At the HSE06+D3(BJ) level, an ultrathin sheet of PtTe2 in P6_3mc (3L) shows a computed energy gap of 0.00 eV. In experiments on PtTe2 (1T monolayer, P-3m1), the band gap is 0.51 eV (monolayer, film, scanning tunneling spectroscopy).